Calculated properties

According to r2SCAN+rVV10, harmonic, Br2ITl (space group No. 166) (element: Tl) has a lowest optical phonon frequency ω_opt(Γ) in r2SCAN (< 0 if imaginary) of 13 cm⁻¹, a frequency of the top phonon branch at Γ at the r2SCAN level, ignoring LO-TO splitting of 166 cm⁻¹, an ω_min at cell-doubling q-points (r2SCAN, negative if imaginary) of 9 cm⁻¹, a phonon ω_min (r2SCAN, negative if imaginary, else 0) of -9 cm⁻¹ and a r²SCAN maximum phonon frequency ω_max of 210 cm⁻¹.
According to r2SCAN+D4, Ge2As2Te (space group Cmc21) has a ρ_calc of 5.36 g/cm3.
At the DFT-PBEsol level, magnesium palladium tin antimonide (Mg3Pd3SnSb2) (space group No. 119) (wavelength: 633, thickness: 10) shows a smallest principal value of ħω_p of 5.27 eV, a transparency bandwidth above the lowest plasmon energy of 0.00 eV, a reflectance at 633 nm of 67 %, a −ε1/ε2 at 633 nm of 1.75, a color coordinate L* of 59 and a CIELAB a* of 46.
At the r2SCAN+rVV10 level, cesium copper sulfide (CsCu2S2) (space group No. 139) shows a magnetization M of 0.00 μB per atom.
At the r2SCAN+rVV10 level, thorium titanium chloride (ThTiCl8) (space group No. 5) shows a computed Kane energy at the minimum direct band gap of 0.03 eV.
According to r2SCAN+rVV10, La2Ga2Te (space group P63/mmc) has a magnetization M of 0.00 μB per atom.
At the r2SCAN+D4 level, BrISi6 (space group No. 10) shows a splitting between the spin-up and spin-down valence band maxima of 0.00 eV.
According to DFT-r2SCAN, lithium silver iodide (LiAgI2) (space group No. 123) has a formation enthalpy of -0.81 eV atom⁻¹.
According to DFT-r2SCAN, α-lithamide (space group No. 82) has an average volume per atom of 7.8 Å^3/atom. In the lab, it shows a volume of 8.13 Å³/atom (diffraction).
At the DFT-r2SCAN level, intermetallic ScRh6Ir (space group No. 225) shows a ρ_calc of 12.51 g/cm3, an E_compound − E_competing phases of -21 meV atom⁻¹, a cohesive energy of 5.86 eV atom⁻¹ and a DOS at EF of 0.78 per eV per atom.
According to DD-r2SCANH with spin-orbit coupling, BaINSr (space group No. 166) has a bandgap difference (lowest direct − fundamental, DD-r2SCANH) of 0.00 eV.
According to DFT-r2SCAN, potassium scandium osmium oxide (KScOsO6) (space group No. 216) has a ρ_calc of 5.04 g/cm3, an E_compound − E_competing phases of 98 meV atom⁻¹ and a cohesive energy of 5.26 eV atom⁻¹.
At the DFT-HSE06 level, Na7S6Sb (space group No. 146) shows a computed energy gap of 1.72 eV.
According to r2SCAN+rVV10, lithium chromium telluride (LiCrTe2) (space group No. 164) has a largest atomic magnetic moment of 3.18 μB, a μ_0M_s of 0.00 T and a lowest energy among non-FM spin configurations, referenced to FM of -3 meV per magnetic atom. In experiments on LiCrTe2 (P-3m1), the ordered moment is 3.09 μB (for Cr, 1.8 K, neutron powder diffraction).
According to DFT-r2SCAN, lithium boride (Li3B2) (space group No. 194) has a resistivity ρ at 300 K of 12.2 μΩ cm.
At the DFT-r2SCAN level, BHNi2 (space group No. 140) shows a ρ_calc of 7.64 g/cm3, a cohesive energy of 4.56 eV atom⁻¹ and a DOS at EF of 0.191 per eV per atom.